First-principles data

AgCdAlTe3 (I-42d) | r2SCAN+rVV10 | G-modulus 16 GPa | Young's modulus of elasticity 42 GPa
RbAuTe2 (P4/mbm, No. 127), (100)-oriented surface | r2SCAN+rVV10 | specific surface energy 0.26 J m-2
Y2AgTe (R-3m, No. 166) | HSE06 | E_form -0.82 eV per atom
Mg8ZnN6 (P63/mcm, No. 193) | strained cells' stresses (r2SCAN) | input longitudinal modulus for the AMSET calculation 225 GPa
Sb3Te2 (P-3m1) | r2SCAN+rVV10 | average volume per atom 32.0 Å3/atom
La3Cu3Sb4 (I-43d, No. 220) | an optimally tuned hybrid (PBE-based) | tuned fraction of short-range exact exchange 15.6 % | mean-square spread of the Wannier orbital chosen for optimal tuning 5.18 Å²
La2Zr2O5S2 (I4/mmm, No. 139) | r2SCAN with independent particles and HSE06's gap, where absorption reaches 1 per μm (remark: 0.71 eV above the gap) | photon energy at which the absorption coefficient reaches 1 μm⁻¹ 3.98 eV
Ta2Mo (P4/nmm, No. 129) | r2SCAN | density ρ 14.80 g/cm3 | energy above the convex hull of competing phases 73 meV/atom | crystal binding energy relative to isolated atoms 7.22 eV per atom | total DOS at the Fermi energy 0.82 per eV per atom
Y3Ni6Al2 (Im-3m, No. 229) | r2SCAN | E_form -0.53 eV per atom
Ti2WB2 (P4/mbm, No. 127) | phonons alone in r2SCAN, at 300 K | electron mean free path λ at 300 K (r2SCAN) 8.7 nm
TbCrGeO5 (Pbam, No. 55), gap: own, wavelength: 589, thickness: 500 | r2SCAN+U with independent particles and r2SCAN+U's gap | polarization anisotropy of the absorption onset 0.04 eV | abs. coeff. (589 nm) 0.00 per μm | maximum theoretical power conversion efficiency (PCE) of a solar absorber layer 500 nm thick 0.5 % | ε∞ (IPA) 4.36 | Abbe number (νd) 25.7
HgInAsSe (R3m, No. 160) | r2SCAN+rVV10 | phonon mean free path at 50% cumulative lattice thermal conductivity at 300 K (BTE, r2SCAN) 11.1 nm | Γ_4ph/Γ_total of heat-carrying phonons at 300 K (r2SCAN, BTE) 38.7 %
Li3Ti2V3O10 (P1, No. 1) | r2SCAN+U | average volume per atom 10.1 Å3/atom
CaCu4As2 (R-3m, No. 166) | rev-vdW-DF2 | computed electronic band gap 0.00 eV
Ho4BBr5 (C2/m, No. 12) | r2SCAN+rVV10 (remark: 4f moments left out) | net magnetization 0.00 μB/atom
MgNi5Be4 (P4/mmm, No. 123) | r2SCAN | net magnetization 0.00 μB/atom
LiFeAs (P4/nmm) | r2SCAN | bulk elastic modulus 51 GPa; vs measured: bulk modulus 57.3 GPa (powder, X-ray diffraction in a helium-loaded diamond anvil cell)
TlPd2Se3 (P-3m1, No. 164) | r2SCAN | computed electronic band gap 0.22 eV
Li2SnSe3 (Cc, No. 9) | AMSET without the carriers' screening of phonons (r2SCAN's bands fitted to HSE06's, with spin-orbit coupling) | relative contribution of polar optical phonons to hole scattering in the pure crystal at 600 K 93 % | thermoelectric power factor (PF) anisotropy ratio, best/worst axis, with hole doping optimized for the best axis (AMSET, T = 600 K) 2.5 | maximum p-type power factor along the best axis at 600 K from AMSET 4.5 μW/(cm K²) | electrical conductivity σ computed with AMSET for 10¹⁹ cm⁻³ hole doping at 600 K 6 S/cm | μp from AMSET at 600 K and 10¹⁹ holes/cm³ 4 cm²/(V s)
Ca2Rh3Au (R-3m, No. 166) | r2SCAN | bulk elastic modulus 122 GPa
rock-salt BaPo | phonons at Γ and the response to a field (r2SCAN) | total (electronic + ionic) dielectric constant passed to AMSET 12.1 | effective phonon energy for polar optical scattering 14 meV
TmZrN2 (R-3m) | r2SCAN | G-modulus 167 GPa | Young's modulus of elasticity 403 GPa
Zr6BN4 (C2/m) | r2SCAN | average volume per atom 13.7 Å3/atom
Sc3P2Te (P63/mmc) | r2SCAN | bulk elastic modulus 91 GPa
Sc3Sb2Se (P-3m1, No. 164) | r2SCAN | G-modulus 46 GPa | Young's modulus of elasticity 114 GPa
Sc4GeTe3 (Pm-3m, No. 221), spin-orbit: if heavy | Ziman's formula (on r2SCAN's electron-phonon coupling, with PBEsol's spin-orbit correction) | temperature coefficient of the phonon-limited resistivity at 300 K 0.359 % per K
KPd2In3 (Cmcm, No. 63) | r2SCAN+rVV10 | net magnetization 0.00 μB/atom
GdCo4B4 (P42/nmc, No. 137) | phonons alone in PBEsol, with the spins held in order, at 300 K | phonon-limited electron MFP at 300 K 2.2 nm | resistivity due to electron-phonon scattering at 300 K 70.59 μΩ cm
Li3Sr3Ag (Imm2) | r2SCAN, from the Fermi surface | mean free-carrier plasma frequency ωpl 3.39 eV
CaIr2Ge2 (I4/mmm, No. 139) | the bands' velocities (r2SCAN, with PBEsol's spin-orbit correction) | Drude plasma energy at the r2SCAN level, with any correction for the spin-orbit interaction 4.17 eV
MgCoZn (Imma, No. 74) | r2SCAN | density ρ 5.75 g/cm3 | energy above the convex hull of competing phases -3 meV/atom | crystal binding energy relative to isolated atoms 2.71 eV per atom | total DOS at the Fermi energy 0.34 per eV per atom
TiIrGe (Pnma, No. 62) | r2SCAN | net magnetization 0.00 μB/atom